First-principles data

When monoclinic MnLiO2 (Cm) is calculated with r²SCAN+U, the heat of formation is -2.1 eV per atom. Experiment gives MnLiO2 (Pmmn) a formation enthalpy of -839.4 kJ/mol (powder, 300 K).
When triclinic WFeF6 (P-1) is calculated with r²SCAN+U, the heat of formation is -2.6 eV per atom.
When gamma-PbCsBr3 is calculated with DFT-PBE, the heat of formation is -1.3 eV per atom.
When Mg2ThBr6 (P3m1) is calculated with r²SCAN+rVV10, the heat of formation is -1.7 eV per atom.
When rhombohedral ScZnTlTe3 (R3m) is calculated with r²SCAN+rVV10, the heat of formation is -0.9 eV per atom.
We ran DFT-r2SCAN on tetragonal LiGe (P42/mmc) and found that its heat of formation is -0.2 eV per atom.
When trigonal IrRb2F6 (P-3m1) is calculated with DFT-r2SCAN, the heat of formation is -2.4 eV per atom.
We ran r²SCAN+U on monoclinic Zn3B2O6 (C2) and found that its heat of formation is -2.1 eV per atom.
We ran r²SCAN+rVV10 on cubic Ba3Ge4Se (P-43m) and found that its heat of formation is -0.9 eV per atom.
When monoclinic CrFeY2O6 (P21/c) is calculated with r²SCAN+U, the heat of formation is -3.0 eV per atom.
We ran DFT-PBE on tetragonal BaTe2 (I4/mmm) and found that its heat of formation is -1.1 eV per atom.
When monoclinic BaB2O3F2 (P21) is calculated with DFT-r2SCAN, the heat of formation is -3.2 eV per atom.
When triclinic Ir2F9 (P1) is calculated with DFT-r2SCAN, the heat of formation is -1.6 eV per atom.
We ran DFT-PBE on B1 LiCl and found that its heat of formation is -1.9 eV per atom. As measured, it has a formation enthalpy of -2.117 eV/atom (298 K).
We ran DFT-r2SCAN on LiInSiTe4 (I-4) and found that its heat of formation is -0.5 eV per atom.
When monoclinic Al2AgNaS4 (Pc) is calculated with DFT-PBE, the heat of formation is -1.0 eV per atom.
We ran r²SCAN+U+rVV10 on orthorhombic VO (Cmc21) and found that its heat of formation is -2.1 eV per atom. As measured, VO (face-centred cubic, Fm-3m) has a formation enthalpy of -431.8 kJ/mol (298 K).
When tetragonal SnSrTl2Te4 (I-42m) is calculated with DFT-HSE06, the heat of formation is -0.7 eV per atom.
We ran r²SCAN+rVV10 on rhombohedral Y2Li3AsP2 (R-3m) and found that its heat of formation is -1.3 eV per atom.
We ran DFT-r2SCAN on Ca2Ni4SiP3 (P4mm) and found that its heat of formation is -0.9 eV per atom.
When trigonal Mg4O3F2 (P-3m1) is calculated with vdW-DF3-opt2, the heat of formation is -3.1 eV per atom.
When rhombohedral VZrF6 (R-3) is calculated with r²SCAN+rVV10, the heat of formation is -3.7 eV per atom.
When tetragonal Sn2V5Si (I4/mcm) is calculated with DFT-r2SCAN, the heat of formation is -0.2 eV per atom.
When RbGaTe2 (I4/mcm) is calculated with DFT-PBE, the heat of formation is -0.7 eV per atom.
When CdI2-type TiCl2 (P-3m1) is calculated with r²SCAN+rVV10, the heat of formation is -1.9 eV per atom. As measured, it has a formation enthalpy of -123.2 kcal/mol (CdI2 type, 298 K).
When monoclinic Mo3V2Li5O10 (C2/m) is calculated with r²SCAN+U+rVV10, the heat of formation is -2.2 eV per atom.
When monoclinic C6N4Cl4 (C2/m) is calculated with r²SCAN+D4, the heat of formation is 0.0 eV per atom.
We ran DFT-PBE on tetragonal VTbO4 (I41/amd) and found that its heat of formation is -3.0 eV per atom.
We ran r²SCAN+U on orthorhombic FeSb2O6 (Immm) and found that its heat of formation is -1.6 eV per atom.
When orthorhombic PbICl (Amm2) is calculated with r²SCAN+rVV10, the heat of formation is -1.1 eV per atom.
We ran vdW-DF-cx on trigonal La2SbI2 (P-3m1) and found that its heat of formation is -1.4 eV per atom.
When DyMg8 (P-3m1) is calculated with DFT-PBE, the heat of formation is 0.0 eV per atom.